First-principles data

r²SCAN gives rhombohedral Nb3Mo3AlSn (R3, no. 146) (remark: 39% if the elements aren't told apart) a Wulff area fraction of the main facet family of 17 %.

r2SCAN+rVV10 gives BiInTe (P21/m) a calculated density of 7.37 g/cm³, a formation energy with respect to competing phases of 8 meV/atom and a cohesive energy (E_coh) of 2.86 eV per atom.

HSE gives orthorhombic Pb7In16SnO40 (Fmm2, no. 42) a bandgap calculated with spin–orbit coupling (SOC) of 1.69 eV.

r2SCAN+rVV10 gives monoclinic Sr2Ag3In (Cm, no. 8) a G-modulus of 16 GPa and an E-modulus of 42 GPa.

r2SCAN+rVV10 gives the half-Heusler ScPdBi (331) surface (F-43m, no. 216) (remark: may be polar) a surface energy σ of 1.5 J/m².

r²SCAN gives orthorhombic MgRuGa (Cmcm, no. 63) a formation energy from the elements of -0.3 eV per atom.

r2SCAN+rVV10 predicts that orthorhombic Y3GaO (Cmcm, no. 63) has a formation energy from the elements of -1.6 eV per atom.

r2SCAN+rVV10 predicts that trigonal Dy3SnSe2 (P-3m1, no. 164) has a calculated density of 8.30 g/cm³, a formation energy with respect to competing phases of 55 meV/atom and an electronic density of states at the Fermi level N(EF) of 0.35 per eV per atom.

r²SCAN predicts that orthorhombic La12Ni6O25 (C222, no. 21) has a calculated density of 7.05 g/cm³, a formation energy with respect to competing phases of 23 meV/atom, a cohesive energy (E_coh) of 6.32 eV per atom and an electronic density of states at the Fermi level N(EF) of 0.06 per eV per atom.

GGA-PBEsol predicts that schiavinatoite (NbBO4) has a magnetic moment per atom of 0.0 μB/atom.

r²SCAN predicts that the monoclinic AgGe2As3 (001) surface (Cc, no. 9) has a surface energy σ of 0.5 J/m².

HSE predicts that triclinic Rb3LiNb4(PO4)8 (P1, no. 1) has an average volume per atom of 17 Å^3/atom.

r²SCAN gives Cu3CrSe4 (P-43m) a formation energy from the elements of -0.4 eV per atom.

r²SCAN predicts that the He_i defect in inverse spinel magnesium gallate (Imma, no. 74) has a net cell magnetic moment change ΔM for one added He atom of 0.00 Bohr magnetons.

r²SCAN gives monoclinic Sr3(PO4)2 (strontium phosphate) (C2/c, no. 15) a calculated VBM–CBM gap of 5.7 eV.

the study of doping limits (r2SCAN, against HSE06's band edges) gives CuZn2GaTe4 (I-42m) an n-type doping limit below the CBM of 0.82 eV and a p-type Fermi level limit above Ev of 0.08 eV.

r²SCAN predicts that orthorhombic Y3Fe2Si3 (Cmcm, no. 63) has a magnetic moment per atom of 0.0 μB/atom.

G0W0 from r2SCAN gives monoclinic NdSb3Se6 (P21/m, no. 11) (start: r²SCAN) (remark: 4f levels left out) a smallest direct energy gap from single-shot GW with r²SCAN orbitals and eigenvalues of 1.31 eV and an offset of the smallest direct gap above the band gap in G0W0 starting from r2SCAN of 0.09 eV.

r²SCAN predicts that tetragonal Sr8Al11NbO24Se2 (P-4, no. 81) has a magnetic moment per atom of 0.0 μB/atom.

r2SCAN+rVV10 gives the S_i defect in tetragonal BaZnBiAs (I4/mmm, no. 139) a S–host binding energy for a single guest atom of 0.49 eV, a lattice volume expansion due to a single sulfur interstitial of 23.3 Å^3 and a net cell magnetic moment change ΔM for one added S atom of 0.00 Bohr magnetons.

HSE gives monoclinic Ca2ScSbO6 (P21/c, no. 14) a calculated min. direct gap of 5.98 eV and a bandgap calculated with spin–orbit coupling (SOC) of 5.79 eV.

r2SCAN+rVV10 predicts that monoclinic N6S5 (pentasulfur hexanitride) (C2/c, no. 15) has a B0 of 16 GPa.

HSE predicts that perovskite potassium zinc fluoride (Pm-3m, no. 221) has an average volume per atom of 14 Å^3/atom. Measurements on KZnF3 (Pm-3m) find a volume of 13.29 Å³/atom (diffraction).

r2SCAN+rVV10 predicts that the triclinic NaGeTe2 (100) surface (P-1, no. 2) (remark: may be polar) has a surface energy σ of 0.3 J/m².

r²SCAN predicts that the (11-3) surface of Ca2ZnIrO6 (P21/c) has a surface energy σ of 1.2 J/m².

r²SCAN gives orthorhombic In2SnO5 (Cmcm, no. 63) a conduction-band effective mass of 0.24 m_0.

r²SCAN gives the cubic Hf3Cu3N (311) surface (Fd-3m, no. 227) a surface energy σ of 2.2 J/m².

r²SCAN predicts that monoclinic Nb2Te3 (C2/m, no. 12) has a Wulff area fraction of the main facet family of 80 %, an equilibrium morphology flatness of 8.38 and an elongation of the equilibrium morphology of 1.05.

r²SCAN gives the Ga_i defect in monoclinic InIr2O6 (P21/m, no. 11) a lattice volume expansion due to a single gallium interstitial of 16.3 Å^3 and a net cell magnetic moment change ΔM for one added Ga atom of 1.01 Bohr magnetons.

r²SCAN predicts that the He_i defect in B27 titanium monosilicide has a He–host binding energy for a single guest atom of -3.85 eV, a lattice volume expansion due to a single helium interstitial of 7.2 Å^3 and a net cell magnetic moment change ΔM for one added He atom of 0.00 Bohr magnetons.

derived from HSE06, and from the study of doping limits (r2SCAN, against HSE06's band edges) gives rhombohedral MgTiN2 (R-3m, no. 166) an energy difference between the n-type and p-type doping limits of 0.76 eV.

r²SCAN gives the cubic Li3Pd (331) surface (Fm-3m, no. 225) a surface energy σ of 0.7 J/m².